DFT results

Sc4In3Te (scandium indium telluride) (Cmmm, #65); HSE06 (remark: doubtful: it includes the strain energy of another functional's geometry); formation energy: -0.5 eV per atom
LiYTi2O6 (lithium yttrium titanium oxide) (R3, #146), lattice fixed to that of LiScTi2O6; r²SCAN+rVV10 (remark: doubtful); electron effective mass: 2.29 electron masses
BiMnO3 (bismuth manganese oxide) (R3, #146); PBEsol (remark: not the ground state); largest spin moment on one atom: 4.054 μB; vs measured: BiMnO3 (monoclinic perovskite, C2): ordered moment 3.2 μB (for Mn, 20 K, neutron powder diffraction)
Zr3W2 (I4/mmm), +1.6% uniaxial strain along [001]; MACE-MPA-0 (machine-learned potential); volume: 20 Å³ per atom
PtNaO6I (P312, #149); PBEsol; static dielectric constant: 8
CoCu11 (C2/m), +1.5% biaxial strain in the (010) plane; r2SCAN; density of states within about 0.4 eV of the Fermi level: 0.335 states/eV per atom; spin polarisation near the Fermi level: -14.57 %; largest spin moment on one atom: 1.903 μB; mean in-plane stress, positive in tension: 4.183 GPa
Ag-Au-Ni-Bi compound AgAuNiBi (P3m1, #156); HSE06; volume: 19 Å³ per atom
Zr6CrAs2 (P-62m), at 10 GPa; MS-PBEl; volume: 18 Å³ per atom
ZnSrSi2O6 (R-3, #148), lattice fixed to that of SrZnC2O6; r²SCAN+D3(BJ)-ATM; hole mass (harmonic mean over directions): 1.924 m_e
HfTiSe4 (hafnium titanium selenide) (C2/m, #12); HSE06+D3(BJ); calculated smallest direct gap: 0.474 eV
Pu2O3 (plutonium oxide) (P-3m1, #164), uniaxial strain ε = +1.2% along [11-20]; SOGGA11 (remark: doubtful); density of states within about 0.2 eV of the Fermi level: 1.826 states/eV per atom; spin polarisation near the Fermi level: 100 %
AuAlTiSe4 (I-4), on the lattice of AgAlTiSe4; SCAN; calculated band gap: 0.8 eV
ScIn2B2N5 (R3m, #160); PBEsol; electron effective mass: 0.25 electron masses
In4S4TeSe (Cm, #8); SCAN+rVV10 (remark: doubtful: it includes the strain energy of another functional's geometry); formation energy: -0.6 eV per atom
BaZrN2 (barium zirconium nitride) (P4/nmm, #129); PBEsol; hole mass (harmonic mean over directions): 0.456 m_e
NiCo6In (P4/mmm); MACE-MPA-0 (machine-learned potential); lowest optical phonon at the zone centre (negative if imaginary): 67.40 cm⁻¹
Cu-Ag compound CuAg (Pmma, #51); PBEsol (remark: doubtful); mean Fermi velocity: 9.368 10⁵ m/s
ZnCa2NSb (P21/m, #11), (100) plane strained biaxially by -0.5%; HSE06; longest distance from Sb to its first shell of neighbours: 2.571 Å; strain normal to the (100) plane: 0.323 %
LiCoN (lithium cobalt nitride) (Pmn21, #31), (010) plane strained biaxially by +3%; MACE-MPA-0 (machine-learned potential); energy relative to the unstrained cell: 5.785 meV/atom; mean in-plane stress, positive in tension: 3.090 GPa
SrCuO2 (strontium copper oxide) (Cmcm, #63), uniaxial strain ε = -2.4% along [001]; PBEsol; density of states within about 0.2 eV of the Fermi level: 0.173 states/eV per atom; energy relative to the unstrained cell: 5.265 meV/atom; uniaxial stress, positive in tension: -4.856 GPa
LiLaSrSTe2 (Cmcm, #63); PBEsol; formation energy: -1.6 eV per atom
TiNb2AlC2 (P63/mmc); r2SCAN; density: 6.029 g/cm³; mean distance to the nearest neighbour: 2.282 Å; lattice constant a: 3.097 Å; lattice constant c: 18.88 Å; mean distance from the Ti site to its 6 nearest neighbours: 2.195 Å
ScPt6Ag (P4/mmm), +0.8% biaxial strain in the (001) plane; r²SCAN-L; volume: 16 Å³ per atom
Fe (Fm-3m, #225); PBEsol+DMFT; largest lasting moment of a d shell in the paramagnet: 0.601 μB; largest instantaneous moment of a d shell: 1.915 μB; mass enhancement of the quasiparticles: 1.872
BaCa3Sn2Sb4 (C2); r2SCAN; density of states within about 0.2 eV of the Fermi level: 0.333 states/eV per atom
δ-AuSn (P63/mmc), +2% biaxial strain in the (0001) plane; PBEsol; volume: 23 Å³ per atom; vs measured: unstrained AuSn (P63/mmc): volume 22.35 Å³/atom (diffraction)
Cu2CaGeSe4 (I-4, #82); HSE06; calculated band gap: 1.5 eV
Sc2FeC2 (scandium iron carbide) (C2/m, #12); PET-OMat-S (machine-learned potential); bulk modulus: 130 GPa
CaPbHgO2Cl2 (Cm); PBEsol; volume: 20 Å³ per atom
CaRh5 (P6/mmm); SCAN (remark: doubtful: it includes the strain energy of another functional's geometry); formation energy: -0.1 eV per atom
Mg-Co-Pb compound Mg2Co2Pb (P4/mbm, #127); r2SCAN; magnetic moment: 0.6 μB per atom
Mo-Au compound MoAu3 (Pmmn, #59); OFR2; reflectance at 589 nm: 50.43 %; refractive index at 589 nm: 3.485; extinction coefficient at 589 nm: 2.830; refractive index at 193 nm: 1.331; extinction coefficient at 193 nm: 2.208